Calculated properties

Crystal, Space group, Case, Functional, Remark, Result, lab value
alpha-CW₂, "P3̄m1, no. 164", -, AM05, -, average volume per atom 12.2 Å³ per atom, -
rhombohedral GaS, "R3̄m, no. 166", -, HSE06+D3, -, average volume per atom 22.1 Å³ per atom, GaS (P63/mmc): volume = 21.57 Å³/atom (diffraction)
CrPt2In, P4/mmm, -2.4% biaxial strain in the (001) plane, LDA, -, calculated bandgap 0.00 eV, -
monoclinic Cs₂Mg₂KTlTe₄, "Cm, no. 8", +1.5% shear strain between [100] and [010], PBEsol+D3(BJ), -, calculated smallest valence-to-conduction band gap at the same k-point 1.762 eV, -
orthorhombic Br₃F, "Cmc2₁, no. 36", -, GLLB-SC, -, electron effective mass 1.14 m_0, -
SnMo2S5Te, P3m1, -, rev-vdW-DF2, -, heat of formation -0.55 eV per atom, -
monoclinic YPtSiGe, "C2/m, no. 12", -, PBEsol, -, DOS within ~0.4 eV of EF 0.322 states/eV per atom, -
orthorhombic Zn₃SSeTe, "Imm2, no. 44", -3% uniaxial strain along [010], HSE06@PBE, -, calculated bandgap 1.79 eV, -
trigonal InBN₂, "P3m1, no. 156", on the lattice of GaBN2, QSGW, -, calculated smallest valence-to-conduction band gap at the same k-point 3.276 eV, -
trigonal Na₂BeGeP₂, "P3m1, no. 156", -, N12, -, heat of formation -0.28 eV per atom, -
CsCl-type NiMn, -, "+2% uniaxial strain along [001], other dimensions held", PBEsol, -, net magnetization 2.16 μ_B/atom, -
AuAlSiSe4, I-4, -, HISS, -, electron effective mass 0.21 m_0, -
coesite (SiO₂), "C2/c, no. 15", -1% biaxial strain in the (100) plane, evGW0@r2SCAN, -, calculated smallest valence-to-conduction band gap at the same k-point 9.579 eV; median optical excitation energy 17.40 eV, "unstrained SiO2 (P42/mnm): optical gap = 8.75 eV (single crystal, 290 K, optical absorption threshold)"
tetragonal Ta₅Ga₃, "I4/mcm, no. 140", -0.8% biaxial strain in the (110) plane, PBEsol, -, DOS within ~0.4 eV of EF 0.584 states/eV per atom; energy difference ΔE with respect to the unstrained lattice 2.665 meV/atom; average in-plane stress (σxx + σyy)/2 (tensile > 0) -3.211 GPa, -
orthorhombic BaScCuS₃, "Cmcm, no. 63", -, BLYP, doubtful: it includes the strain energy of another functional's geometry, heat of formation -1.81 eV per atom, -
monoclinic ZrAl₆, "C2/m, no. 12", on the lattice of TiAl6, PBEsol, -, DOS within ~0.2 eV of EF 0.591 states/eV per atom, -